| Crystal | Symmetry | Case | experiment | Theory | Remark | Result |
|---|---|---|---|---|---|---|
| MnCrVGe | F$\bar{4}$3m | -2.4% uniaxial deformation along [110] | - | PBEsol+DMFT | - | calculated bandgap 0.00 eV |
| C$_8$H$_6$S$_2$ | P2$_1$/c | - | - | DD-r2SCANH | - | calculated minimum vertical band gap 4.852 eV |
| Au2InAsSe4 | I-4 | - | - | mBJ | - | calculated minimum vertical band gap 1.135 eV |
| MoW$_5$N$_6$ | P3m1 | - | - | PBEsol+DMFT | - | long-time d-shell moment in the paramagnet (maximum over sites) 0.126 μ_B; largest instantaneous d-electron local moment 1.752 μ_B; quasiparticle mass enhancement 1/Z 1.021 |
| Cr2Ni3Ir3 | Fmmm | - | - | PET-OMat-S (machine-learned potential) | without LO-TO splitting | highest Γ-point phonon frequency 260 1/cm |
| Hf2Se3 | C2/m | - | - | SevenNet-0 (machine-learned potential) | - | V/N 22.5 Å^3/atom |
| MgMnCu4Zn2 | P4/mmm | +3% biaxial strain in the (100) plane | - | r2SCAN meta-GGA | - | lattice constant c 6.260 Å; mass density 7.037 g/cm^3; mean nearest-neighbour distance 2.554 Å; minimum first-shell coordination distance d$_{min}$ of Mn 2.554 Å; distance from manganese to the furthest atom in its first coordination sphere 2.612 Å |
| Cd$_2$Ge$_3$O$_8$ | C2/m | -1.2% uniaxial deformation along [100] | - | GGA-PBEsol | - | V/N 11.4 Å^3/atom |
| La4Y4SnGe3C2 | Amm2 | - | - | MACE-MPA-0 (machine-learned potential) | - | E$_{form}$ -0.72 eV per atom |
| Al$_2$Si$_4$Se$_{11}$ | P$\bar{1}$ | - | - | SevenNet-l3i5+D3(BJ) (machine-learned potential) | - | Voigt–Reuss–Hill shear modulus 11.31 GPa; VRH-averaged elastic modulus E 28.21 GPa; Hill-averaged Poisson ratio 0.247 |
| AlGa$_2$As$_3$ | F222 | - | - | PET-OMat-S (machine-learned potential) | without LO-TO splitting | highest Γ-point phonon frequency 259 1/cm |
| lutetium oxysulphide (Lu$_2$O$_2$S) | P$\bar{3}$m1 | - | optical gap 4.48 eV (at an unstated temperature, by diffuse reflectance, on a powder) | DFT-LDA | - | calculated bandgap 2.86 eV |
| SnSi$_2$O$_6$ | C222 | ordered, space group P2, 67% unlike pairs | - | SevenNet-0 (machine-learned potential) | - | E$_{form}$ -2.31 eV per atom |
| perovskite calcium titanium trioxide | Pnma | - | volume 11.17 Å³/atom (diffraction) | r2SCAN meta-GGA | - | V/N 11.1 Å^3/atom |
| CrTiHf$_2$N$_4$ | Pmm2 | - | - | SevenNet-l3i5 (machine-learned potential) | - | V/N 10.7 Å^3/atom |
| AlBNP | C2/m | - | - | r2SCAN meta-GGA | doubtful: it includes the strain energy of another functional's geometry | E$_{form}$ -0.74 eV per atom |
| GaIrTiBe | F$\bar{4}$3m | - | - | HLE16 | - | effective mass of electrons 1.85 mₑ |
| Au$_3$Li$_2$Er | P4/mmm | - | - | GGA-PBEsol | not the ground state | V/N 17.2 Å^3/atom |
| silicon(IV) oxide (SiO$_2$) | P6$_3$22 | -1.6% uniaxial deformation along [0001] | unstrained SiO2 (amorphous): refractive index 1.46 (glass); unstrained SiO2 (α-quartz, P3121): exciton binding energy 0.6 eV (single crystal, approximate, absorption edge minus first exciton peak) | HSE06+BSE | - | electron–hole binding energy of the lowest direct excitonic state 1.313 eV; n$_{BSE}$(589 nm) 1.502 |
| Ni7GeAs2 | I4/mmm | - | - | MACE-MPA-0 (machine-learned potential) | - | V/N 12.8 Å^3/atom |
| Ti$_5$ZrHfSc | Amm2 | - | - | r2SCAN meta-GGA | - | density of states within about 0.2 eV of the Fermi energy 0.789 states/eV per atom |
| AuOsSc$_2$ | P4/mmm | - | - | r2SCAN meta-GGA | - | mass density 11.07 g/cm^3; mean nearest-neighbour distance 2.813 Å; unit cell dimension a 3.249 Å; lattice constant c 6.780 Å; ⟨d$_{NN}$⟩ (Au site, 14-fold coordination) 3.096 Å |
| Bi$_2$PbGa | Fm$\bar{3}$m | - | - | DFT-LDA | doubtful | density of states within about 0.2 eV of the Fermi energy 0.648 states/eV per atom; average band velocity magnitude at E$_F$ 9.446 10⁵ m/s |
| AlTa$_5$ | C2/m | - | - | WC | - | density of states within about 0.2 eV of the Fermi energy 0.821 states/eV per atom |
| Cu$_2$Fe$_5$V | I4/mmm | - | - | PBEsol+SOC | doubtful | magnetic moment per atom 1.29 μ_B/atom |
| Sn$_6$Ge$_5$Si | P3m1 | - | - | PET-MAD-S 1.6 (machine-learned potential) | - | E$_{form}$ 0.12 eV per atom |
| V$_2$Ta$_3$CN$_4$ | P3m1 | - | - | r2SCAN+SOC | - | E$_{form}$ -1.09 eV per atom |
| CsBrF$_2$ | R$\bar{3}$m | - | - | RS-DDH | - | calculated bandgap 7.50 eV |
| C10H6Cl2N2S2 | P-1 | at 1 GPa | - | DFT-LDA | doubtful | direction-averaged hole mass m$_h$ (harmonic mean) 6.438 mₑ |
| Ni$_7$Mn | P$\bar{6}$m2 | - | - | PBEsol+SOC | - | magnetic moment per atom 0.93 μ_B/atom |
| TiTaRu2Al4 | P4mm | - | - | AM05 | - | density of states within about 0.2 eV of the Fermi energy 0.683 states/eV per atom |
| Cd$_6$MgS$_7$ | R3m | +1.5% biaxial (0001) strain at constant perpendicular cell length | - | r2SCAN meta-GGA | - | effective mass of electrons 0.17 mₑ |